Simulation summary

Compound  Space group  Case  Functional  Remark  Result  measured
rhombohedral Al2FeLaO6  R3  -  rSCAN  not the ground state  maximum spin magnetic moment on a single atom 4.063 μB  -
CoOsF6  R-3  (11-20) surface, 5.2 Å film  HISS  -  maximum spin magnetic moment on a single atom 2.620 μB  -
triclinic CuGd3O6  P-1  (110) face, 5.9 Å thick film  LDA+U+SOC  -  maximum spin magnetic moment on a single atom 6.813 μB; maximum absolute m_orb over all atomic sites 0.014 μB  -
Cs2AuMnBr6  I4/mmm  (100) surface, 3.9 Å film  HISS  -  maximum spin magnetic moment on a single atom 4.131 μB  -
monoclinic RhMnCl6  C2  two-dimensional structure, 1-layer  DFT-HSE06  -  maximum spin magnetic moment on a single atom 3.756 μB  -
rhombohedral TaFeMn2O6  R3  -  DFT-r2SCAN  -  maximum spin magnetic moment on a single atom 4.282 μB  -
Ni2PtF8  C2/m  (100) surface, 9.2 Å film  HISS  not the ground state  maximum spin magnetic moment on a single atom 1.814 μB  -
cubic Ir3Cr  Pm-3m  -  vdW-DF-C09  -  maximum spin magnetic moment on a single atom 1.514 μB  -
Cs2OsCl5Br  I4mm  (100) surface, 14.6 Å film  DFT-r2SCAN  -  maximum spin magnetic moment on a single atom 1.347 μB  -
monoclinic IrRb4O4  C2/m  (010) face, 9.7 Å thick film  HSE03  -  maximum spin magnetic moment on a single atom 1.423 μB  -
monoclinic RuLa2CaO6  P21/c  -  optB88-vdW  -  maximum spin magnetic moment on a single atom 1.375 μB  -
tetragonal VMg4O5  I4/m  (001) face, 4.2 Å thick film  DFT-r2SCAN  not the ground state  maximum spin magnetic moment on a single atom 2.384 μB  -
monoclinic Nb2Sn2O7  C2/m  Ga incorporated on the Sn sublattice (Ga_Sn), Ga doping level: 12.5%  DFT-HSE06  doubtful: differences from other cells or methods may come from unequal k-meshes, smearings or other settings  maximum spin magnetic moment on a single atom 0.208 μB  -
tetragonal Co2CsS2  I4/mmm  (101) face, 7.1 Å thick film  DFT-r2SCAN  -  maximum spin magnetic moment on a single atom 2.205 μB  -
rhombohedral cesium calcium iodide (CsCaI3)  R-3c  neutral I interstitial (I_i), 30-atom supercell  TM  doubtful: the cell, or its vacuum, may be too small for this result  maximum spin magnetic moment on a single atom 0.305 μB  -
tetragonal potassium manganese chloride (KMnCl3)  P4/mbm  (100) face, 6.9 Å thick film  BLYP  not the ground state  maximum spin magnetic moment on a single atom 4.601 μB  -
monoclinic OsK2Cs2O4  C2/m  (010) face, 9.6 Å thick film  DFT-r2SCAN  -  maximum spin magnetic moment on a single atom 0.977 μB  -
VMoO5  Cm  (010) surface, 3.7 Å film  DFT-HSE06  -  maximum spin magnetic moment on a single atom 0.754 μB  -
Sn7Ge9  P3m1  neutral Ge vacancy (site 3 of 9), 48-atom cell  DFT (LDA)  -  maximum spin magnetic moment on a single atom 0.000 μB  -
Ni2SiO4  Fd-3m  -  DFT-r2SCAN  -  maximum spin magnetic moment on a single atom 1.683 μB  Ni2SiO4 (Pnma): ordered moment 2.08 μB (for Ni, the larger of two sites' moments, at 2 K, by neutron diffraction, on a powder)
monoclinic Nb2TiZnO8  P2  neutral Ti antisite on the Nb site (Ti_Nb) (4-fold site), 24-atom supercell  DFT-r2SCAN  doubtful: the cell's symmetry or starting geometry may have kept it from a lower structure  maximum spin magnetic moment on a single atom 0.232 μB  -
orthorhombic nickel metavanadate (NiV2O6)  Amm2  -  DFT-PBEsol  -  maximum spin magnetic moment on a single atom 1.493 μB  -
monoclinic V2Al2O7  C2/c  -  MGGAC  -  maximum spin magnetic moment on a single atom 1.041 μB  -
tetragonal gadolinium niobate  -  (001) face, 5.5 Å thick film  PBEsol+SOC  -  maximum spin magnetic moment on a single atom 6.738 μB; maximum absolute m_orb over all atomic sites 0.020 μB  -
rhombohedral Cu5AgNi  R3m  (11-20) face, 3.9 Å thick film  r²SCAN+rVV10  -  maximum spin magnetic moment on a single atom 0.776 μB  -
tetragonal copper iron selenide (CuFeSe2)  P-42m  -  r²SCAN+rVV10  -  maximum spin magnetic moment on a single atom 3.439 μB  -
GdCu4In  F-43m  -  DFT-HSE06  doubtful  maximum spin magnetic moment on a single atom 6.921 μB  ordered moment 6.9 μB (for Gd, 2 K, hot-neutron powder diffraction)
rhombohedral RhSrF6  R-3m  (11-20) face, 10.8 Å thick film  r²SCAN+D3(BJ)  doubtful: the smearing may have much effect on the result  maximum spin magnetic moment on a single atom 0.664 μB  -
trigonal Al4In2P5Sb  P3m1  neutral Cu in an interstitial position (Cu_i), 36-atom supercell  DFT-HSE06  -  maximum spin magnetic moment on a single atom 0.076 μB  -
GdCuO2  R-3m  (11-20) surface, 3.6 Å film  DFT-HSE06  -  maximum spin magnetic moment on a single atom 6.886 μB  -
NpCl3  P63/m  (0001) surface, 10.5 Å film  DFT-r2SCAN  -  maximum spin magnetic moment on a single atom 3.962 μB  -
rhombohedral Al2Ga5As6Sb  R3m  neutral Ga monovacancy (V_Ga) (site 4 of 5), 42-atom supercell  DFT-r2SCAN  -  maximum spin magnetic moment on a single atom 0.271 μB  -